Computed values

When HfP2O6Cl2 (space group P-3m1) is calculated with HSE06+D3, the calculated bandgap energy is 6.12 eV.

We ran DFT-HSE06 on a (010)-oriented orthorhombic ordered Ta0.5Nb0.5Mo surface (space group Cmm2) (11.4 Å thick) (remark: doubtful: it includes the strain energy of another functional's geometry) and found that its surface energy σ is 2.81 J/m2.

As measured, Mg0.4Cd0.6Te (alloy, F-43m) has a band gap of 2.35 eV (film, 5 K). We ran DFT-PBEsol on a (100)-oriented monoclinic ordered Mg0.4Cd0.6Te surface (space group C2) (15.3 Å thick) and found that its calculated bandgap energy is 1.08 eV.

When a neutral Cu vacancy in Sr3Cu2Fe2As4 (space group P-3m1) (33-atom cell) is calculated with DFT-HSE06 (remark: doubtful: the cells may be in different spin or electronic states, so their differences needn't come from the stated change), the density of states within about 0.4 eV of the Fermi energy is 0.184 states/eV per atom, the spin polarisation near the Fermi level is 7.84 % and the cell spin magnetic moment is 22.96 Bohr magnetons.

When rhombohedral Li2CaAg2As2 (space group R-3m) is calculated with PET-OMAD-S (machine-learned potential), the stiffness matrix element C44 is 19.07 GPa, the Poisson's ratio (Voigt–Reuss–Hill average) is 0.284, the speed of sound (longitudinal, polycrystalline) is 4.065 km s⁻¹, the shear sound speed (polycrystalline) is 2.232 km s⁻¹ and the Θ_D (elastic) is 281.7 K.

When a (100)-oriented tetragonal KNa2CrO4 surface (space group I-42m) (8.6 Å thick) is calculated with DFT-r2SCAN, the average nearest-neighbor distance is 1.956 angstrom, the extent of the slab's atomic coordinates along the surface normal is 7.629 angstrom and the smallest interatomic separation is 1.665 angstrom.

We ran DFT-r2SCAN on a (110)-oriented tetragonal ordered Mg0.5Zn0.5Zr2 surface (space group P4/mmm) (4.4 Å thick) and found that its surface energy σ is 1.55 J/m2.

We ran DFT-HSE06 on hexagonal Sc3Ru3BP2 (space group P-62m) and found that its density of states within about 0.4 eV of the Fermi energy is 0.118 states/eV per atom.

We ran r2SCAN+rVV10 on neutral antisite P on the Fe sublattice in tetragonal Ta4FeP (space group P4/mcc) (24-atom supercell, referenced to the pure elements) and found that its formation enthalpy is -2.88 eV.

When a (110)-oriented tetragonal ordered Hf0.4Zr0.4Ti0.2N surface (space group I4mm) (4.5 Å thick) is calculated with vdW-DF-cx, the density of states within about 0.2 eV of the Fermi energy is 0.485 states/eV per atom.

We ran OFR2 on tetragonal MgY2 (space group P4/mmm) and found that its density of states within about 0.2 eV of the Fermi energy is 1.377 states/eV per atom.

When the neutral H interstitial in rhombohedral NiBi2PtO6 (space group R3) (30-atom supercell, referenced to the pure elements) is calculated with r2SCAN+rVV10 (remark: doubtful: it includes the strain energy of another functional's geometry), the formation enthalpy is 0.62 eV.